Simulation summary

Task: estimate the DFT-HSE06 result for Li7CuAl8O16 in R-3m.
Answer: E_form -2.69 eV/atom

Q: What does r2SCANh give for Mg3V2O5 in C2/m?
A: The E_form is -2.80 eV/atom.

Task: estimate the DFT-r2SCAN result for V2O5 in Pnnm.
Answer: E_form -2.47 eV/atom
In the lab, V2O5 (Pmmn) shows a formation enthalpy of -373 kcal/mol (298 K).

Task: estimate the DFT-r2SCAN result for Ge2S3 in P-31m.
Answer: E_form -0.35 eV/atom

Q: What does DFT-r2SCAN give for ScTi3N2 in P63/mmc?
A: The E_form is -1.38 eV/atom.

Q: What does r2SCAN+rVV10 give for PbCl4 in C2/c?
A: The E_form is -0.85 eV/atom.

Task: estimate the r2SCAN+rVV10 result for CsK7Si8 in Pa-3 (no spin).
Answer: E_form -0.11 eV/atom

Task: estimate the DFT-HSE06 result for PbIn15O24 in R-3.
Answer: E_form -1.57 eV/atom

Q: What does DFT-r2SCAN give for CuAu2 in I4/mmm?
A: The E_form is -0.05 eV/atom.

Q: What does r2SCAN+rVV10 give for Sc2HfSe5 in C2/m?
A: The E_form is -1.78 eV/atom.

Task: estimate the DFT-r2SCAN result for L12 FePd3 in Pm-3m.
Answer: E_form -0.16 eV/atom
In the lab, FePd3 (Pm-3m) shows a formation enthalpy of -63.99 kJ/mol (high-temperature direct synthesis calorimetry).

Q: What does r2SCAN+U give for Fe2GaV3O12 in P-1?
A: The E_form is -2.14 eV/atom.

Task: estimate the r2SCAN+D4 result for H2Si2O3 in P321.
Answer: E_form -1.92 eV/atom

Task: estimate the DFT-r2SCAN result for Sr7O(AsO4)4 in R-3m.
Answer: E_form -2.48 eV/atom

Task: estimate the DFT-r2SCAN result for CsU2Pt4 in Immm.
Answer: E_form -0.53 eV/atom

Task: estimate the DFT-PBEsol result for Pt2Zn in Pmma.
Answer: E_form -0.38 eV/atom

Task: estimate the DFT-PBEsol result for ZnRe3N6 in P63/mcm.
Answer: E_form -0.06 eV/atom

Q: What does DFT-HSE06 give for AcBiAl2O6 in Pmc21?
A: The E_form is -2.74 eV/atom.

Task: estimate the DFT-HSE06 result for Mg17RuMo6O36 in P1.
Answer: E_form -2.37 eV/atom

Q: What does DFT-r2SCAN give for Rb3Ga13As10 in Pm-3?
A: The E_form is -0.39 eV/atom.

Task: estimate the r2SCAN+rVV10 result for K2Ta3Ru8In2Sn5 in P4/mmm.
Answer: E_form -0.33 eV/atom

Q: What does DFT-r2SCAN give for Pt2Cu3 in R-3m?
A: The E_form is -0.14 eV/atom.

Task: estimate the DFT-r2SCAN result for LiSi2N3 in Pbcn.
Answer: E_form -1.31 eV/atom

Q: What does DFT-r2SCAN give for B15C24N13 in P-6?
A: The E_form is -0.66 eV/atom.

Task: estimate the DFT-r2SCAN result for Ba4ZrSe6 in R-3c.
Answer: E_form -2.20 eV/atom

Task: estimate the r2SCAN+rVV10 result for Ca2YAgAsBr5 in R-3m.
Answer: E_form -1.88 eV/atom

Task: estimate the DFT-r2SCAN result for TlYCdS3 in Cmcm.
Answer: E_form -1.33 eV/atom

Q: What does DFT-r2SCAN give for CaSiP2 in I-42d?
A: The E_form is -0.79 eV/atom.

Q: What does HSE06+D3 give for LuAlTeS2 in R-3m?
A: The E_form is -1.47 eV/atom.

Q: What does rev-vdW-DF2 give for YCI in P21/c?
A: The E_form is -0.91 eV/atom.

Task: estimate the DFT-HSE06 result for Zn2PCl in I-42d.
Answer: E_form -0.65 eV/atom

Q: What does r2SCAN+rVV10 give for Sr3SnH2 in Cmcm?
A: The E_form is -0.72 eV/atom.